DFT results

Within r2SCAN+rVV10, Pb₂ThO₄ (space group No. 129) is found to have a formation energy from the elements of -2.53 eV per atom.

Within r2SCAN+D3, Hg₃Te₂Br₂ (space group No. 199) is found to have a V/N of 31.7 Å³ per atom. Experiment gives it a volume of 31.01 Å³/atom (diffraction).

Within r2SCAN, La₂CuBr (space group No. 166) (spin polarization neglected) is found to have a D_calc of 5.94 g/cm^3, an E_coh per atom of 4.09 eV per atom and a Fermi-level density of states of 0.86 per eV per atom.

Within r2SCAN, HfNF (space group Cc) is found to have a formation energy from the elements of -2.66 eV per atom.

antifluorite K₂PtCl₆ was studied in r2SCAN, where its bulk modulus K equals 17 GPa.

Pd3S4Br2 (space group C2/m) was studied in optB86b-vdW, where its E_hull (compound itself excluded from the hull) equals 25 meV/atom.

alpha′-Ga₂S₃ (space group No. 9) was studied in r2SCAN, where its V/N equals 22.0 Å³ per atom. As measured, Ga2S3 (Cc) has a volume of 21.34 Å³/atom (294 K, diffraction).

Within r2SCAN, LiBaLaWO₆ (space group No. 82) is found to have a formation energy from the elements of -2.97 eV per atom.

La₃O₃TeI (space group No. 129) was studied in r2SCAN+rVV10, where its V/N equals 23.7 Å³ per atom.

Within r2SCAN, Tl3Fe4F13 (space group I4/mmm) (remark: the magnetic order is undecided) is found to have a maximum atomic magnetic moment μ_max of 3.67 μ_B, a magnetic polarization J of 0.00 T, an abs((N_↑ − N_↓)/(N_↑ + N_↓)) at E_F of 0.0 % and an energy of the lowest non-ferromagnetic order relative to the ferromagnetic state of -2 meV per magnetic atom.

Within r2SCAN, HgBF₄ (space group No. 187) is found to have a net spin moment of 0.00 μ_B/atom.

Within r2SCAN+U, natrochalcite-type NaNi₂Mo₂O₁₀H₃ is found to have a D_calc of 4.15 g/cm^3 and an E_hull (compound itself excluded from the hull) of -29 meV/atom.